Formula  Symmetry  Functional  Volume per atom [Å3/atom]  expt.
RuSi3  P-1  r2SCAN  15.3  -
Ni3TiO5  R-3m  r2SCAN+U  10.1  -
GdIrO3  Imma  r2SCAN  13.2  -
LiGaAl3As3Se2  Imm2  r2SCAN  22.9  -
AlTaWO7  P2_1/c  r2SCAN+rVV10  10.6  -
Ni3CuGe4  Pm  r2SCAN+rVV10  13.6  -
TiSbO2  Pm  r2SCAN+U+rVV10  16.0  -
SrWBS5  P-1  r2SCAN  22.6  -
Mg3B2I12  P-3  r2SCAN  39.8  -
TaNbMoAu  P4/nmm  r2SCAN  17.2  -
Sr7Ru8O24  P4/mmm  r2SCAN  12.3  -
NiGe3  P-3m1  r2SCAN  16.6  -
L12 Mn3Sb  -  r2SCAN  16.3  -
Mg7NiO8  P4/mmm  r2SCAN+U  9.3  -
CaAlGe3  P4/nmm  r2SCAN  21.4  -
Mn3CoSb5  P6_3/mmc  r2SCAN+rVV10  22.1  -
K2Ba3Nb2Re2O13  Cmcm  r2SCAN  13.8  -
Mn2AuAl  Fm-3m  r2SCAN  15.4  -
ScAlNb2Te6  P-3m1  r2SCAN+rVV10  28.2  -
Tl2Sn2TaO5  P4mm  r2SCAN  18.3  -
TiTa2AgZnSn2Ge  Cm  r2SCAN  19.1  -
Sc2Ta2N  P4/nmm  r2SCAN  16.6  -
PdRuMoO6  C2/c  r2SCAN  13.0  -
SnSb2Se3S  P2_1/m  r2SCAN+rVV10  27.1  -
CsFeO2  P21  r2SCAN  20.1  -
BaCrVOS2  Imma  r2SCAN  18.2  -
Nb2SiO7  C2/c  r2SCAN+rVV10  12.0  -
V2MoO7  P-1  r2SCAN+U+rVV10  10.4  -
LiCrO2 (lithium chromium oxide)  P-3m1  r2SCAN+U  8.9  LiCrO2 (R-3m): volume 8.76 Å³/atom (diffraction)
ScB4  P4/mbm  r2SCAN  9.4  -
GeSeS  Cc  r2SCAN+rVV10  27.2  -
Mn2IrO6  P-31m  r2SCAN+U  9.6  -